crystal	symmetry	case	theory	remark	result	experiment
Pb2ZnReO6	Fm-3m	-	DFT-PBE	-	density 9.618 g/cm³; mean distance to the nearest neighbour 2.134 Å; lattice constant a 8.073 Å; mean distance from the Pb site to its 12 nearest neighbours 2.856 Å	-
NbLi2SbO6	R3	R3 chemical order, 77% hetero-pairs	DFT-r2SCAN	doubtful: it includes the strain energy of another functional's geometry	formation energy -2.33 eV per atom	-
Al4InAs4Sb	Imm2	-	DFT (LDA)	-	hole mass (harmonic mean over directions) 0.186 m_e	-
InGa2Al3N6	P3m1	-1.6% biaxial strain in the (10-10) plane	DFT-PBE	-	energy relative to the unstrained cell 6.850 meV/atom; mean in-plane stress, positive in tension -5.865 GPa	-
ZnAl2S4	Fd-3m	+0.8% uniaxial strain along [110]	DFT-PBE	-	volume 18.4 Å³ per atom	unstrained ZnAl2S4 (Fd-3m): volume 17.88 Å³/atom (diffraction)
olivine-type MnCaGeO4	-	-	PBE+U	-	largest spin moment on one atom 4.630 μB	-
TiGe2O6	C222	-	DFT (LDA)	-	calculated smallest direct gap 4.099 eV	-
Ti4CN3	C2/m	(001) biaxial strain, ε∥ = +2.4%, ε⊥ = 0	DFT-PBEsol	-	density of states within about 0.2 eV of the Fermi level 0.377 states/eV per atom; energy relative to the unstrained cell 22.71 meV/atom; mean in-plane stress, positive in tension 15.33 GPa	-
Al2In3BN6	P31m	+1% [0001] uniaxial strain	PET-MAD-S 1.6 (machine-learned potential)	-	volume 12.0 Å³ per atom	-
Cs2O	-	sheet	PET-OMat-S (machine-learned potential)	-	mean in-plane Young's modulus of the sheet 11.05 N/m	-
Lu2YAlO6	R32	-	MACE-MPA-0 (machine-learned potential)	-	formation energy -3.39 eV per atom	-
MoWO4	P-6m2	-3% (0001) biaxial strain	PET-OMat-S+D3(BJ) (machine-learned potential)	-	lowest optical phonon at the zone centre (negative if imaginary) 23.42 cm⁻¹	-
CrNbW2N4	P3m1	+1% (0001) biaxial strain	DFT-r2SCAN	-	volume 10.0 Å³ per atom	-
TiNbO4	P21/c	-	PBE+U	-	density of states within about 0.4 eV of the Fermi level 0.385 states/eV per atom; spin polarisation near the Fermi level 60.42 %; largest spin moment on one atom 0.500 μB	-
GePb6C	Pm	-	DFT (LDA)	without LO-TO splitting	highest zone-center phonon 665 cm⁻¹	-
cubic tungsten trioxide	-	-	DFT-PBE	doubtful	density 6.899 g/cm³	WO3 (P21/c): density 7.16 g/cm³ (crystalline, approximate)
Co4NbTa	P-6m2	+2.4% (0001) biaxial strain	DFT-PBEsol	doubtful	largest spin moment on one atom 1.157 μB	-
Mo2WNb	P2/m	-	PET-OMat-S (machine-learned potential)	-	shear modulus (Hill average) 96.47 GPa; Young's modulus (Hill average) 255.6 GPa; Poisson's ratio (Hill average) 0.325; longitudinal speed of sound in a polycrystal 5.606 km/s; transverse speed of sound in a polycrystal 2.854 km/s; elastic Debye temperature 374.6 K	-
Zn2GeSiN4	Pc	-1.5% biaxial strain in the (010) plane	HSE06@PBE	-	calculated smallest direct gap 4.428 eV	-
EuGeSb2	P3m1	at the lattice parameters of EuSiSb2	DFT-PBEsol	-	magnetic moment 1.92 μB per atom	-
Ti3Ta3C4Si2	P3m1	+4.5% biaxial strain in the (10-10) plane	AM05	-	calculated band gap 0.00 eV	-
TiO2	Fm-3m	on the lattice of HfO2	DFT-PBE	-	bulk modulus 136 GPa	unstrained TiO2 (P42/mnm): bulk modulus 213 GPa (Hill average of measured elastic constants)
Sn2Si3CGe4	R3m	under 2 GPa	PET-OMAD-S (machine-learned potential)	-	volume 21.0 Å³ per atom	-
NiCoPtSi6	P3m1	under 4.5 GPa	DFT-PBE	-	density of states within about 0.2 eV of the Fermi level 0.184 states/eV per atom	-